{"compound": "F6LuRb3", "space_group": "C2/m", "system": "O_F center (3-fold site), 1/18 substitution", "method": "r2SCAN meta-GGA", "remark": "doubtful", "calculated widest gap near the Fermi level [eV]": 3.326}
{"compound": "CsRbK2Cl4", "space_group": "P2/m", "system": "neutral Cl interstitial, 32-atom cell", "method": "HSE06 hybrid DFT", "calculated widest gap near the Fermi level [eV]": 3.692, "calculated gap between filled and empty levels [eV]": 2.066, "net spin moment of the cell [μB]": 1, "largest spin moment on one atom [μB]": 0.440}
{"compound": "H4MnO2Cl2", "space_group": "C2/m", "system": "Se substituting for Cl, 1 in 8", "method": "HSE06 hybrid DFT", "remark": "not the ground state", "calculated widest gap near the Fermi level [eV]": 2.320, "calculated gap between filled and empty levels [eV]": 0.968, "net spin moment of the cell [μB]": 19, "largest spin moment on one atom [μB]": 4.592}
{"compound": "Cs4S14Ti3", "space_group": "C2/c", "system": "Hf_Ti center (8-fold site), 1/6 substitution", "method": "HSE06 hybrid DFT", "calculated widest gap near the Fermi level [eV]": 2.378, "calculated gap between filled and empty levels [eV]": 2.378}
{"compound": "CuAu-type CuInS2", "system": "Ga_In center, 1/8 substitution", "method": "PBE0", "calculated widest gap near the Fermi level [eV]": 1.943, "calculated gap between filled and empty levels [eV]": 1.943, "experiment": "undoped CuInS2 (chalcopyrite, I-42d): band gap 1.53 eV (300 K)"}
{"compound": "kesterite Cu2ZnGeS4", "space_group": "I-4", "method": "r2SCAN0", "calculated widest gap near the Fermi level [eV]": 2.814, "calculated gap between filled and empty levels [eV]": 2.814, "experiment": "band gap 2.07 eV (300 K, optical transmission)"}
{"compound": "FrAt", "space_group": "Pm-3m", "system": "Br substituting for At, 1 in 16", "method": "DFT (PBEsol)", "calculated widest gap near the Fermi level [eV]": 2.559, "calculated gap between filled and empty levels [eV]": 2.559}
{"compound": "HfMgO6Y2", "space_group": "P21/c", "system": "neutral V_Mg center, 40 atoms/cell", "method": "HSE06 hybrid DFT", "calculated widest gap near the Fermi level [eV]": 5.407, "calculated gap between filled and empty levels [eV]": 0.000, "net spin moment of the cell [μB]": 2, "largest spin moment on one atom [μB]": 0.401}
{"compound": "InTaO4", "space_group": "C2/m", "system": "Hf substituting for Ta, 1 in 6", "method": "OFR2", "calculated widest gap near the Fermi level [eV]": 2.907, "calculated gap between filled and empty levels [eV]": 0.529}
{"compound": "Ag3MnO8P2", "space_group": "P-1", "system": "neutral Mn_P center, 42 atoms/cell", "method": "r2SCAN meta-GGA", "calculated widest gap near the Fermi level [eV]": 0.902, "calculated gap between filled and empty levels [eV]": 0.902}
{"compound": "ordered K1.5Na0.5PO3F", "space_group": "P-3m1", "method": "r2SCANh", "calculated widest gap near the Fermi level [eV]": 6.317, "calculated gap between filled and empty levels [eV]": 6.317}
{"compound": "GeMnO5Y", "space_group": "P-1", "system": "In_Ge center, 1/4 substitution", "method": "r2SCAN+rVV10", "calculated widest gap near the Fermi level [eV]": 0.993, "calculated gap between filled and empty levels [eV]": 0.993}
{"compound": "scheelite-type BaO4W", "system": "Ag_W center, 1/4 substitution", "method": "PBEsol+SOC", "calculated widest gap near the Fermi level [eV]": 1.813, "calculated gap between filled and empty levels [eV]": 0.000}
{"compound": "Al3PSb2", "space_group": "Pm", "system": "neutral O_i center, 48 atoms/cell", "method": "HSE06 hybrid DFT", "calculated widest gap near the Fermi level [eV]": 1.491, "calculated gap between filled and empty levels [eV]": 1.491}
{"compound": "As2GeTe4", "space_group": "R-3m", "method": "rSCAN", "calculated widest gap near the Fermi level [eV]": 0.347, "calculated gap between filled and empty levels [eV]": 0.347}
{"compound": "O4SiTi", "space_group": "P63mc", "method": "HSE06 hybrid DFT", "calculated widest gap near the Fermi level [eV]": 5.820, "calculated gap between filled and empty levels [eV]": 5.820}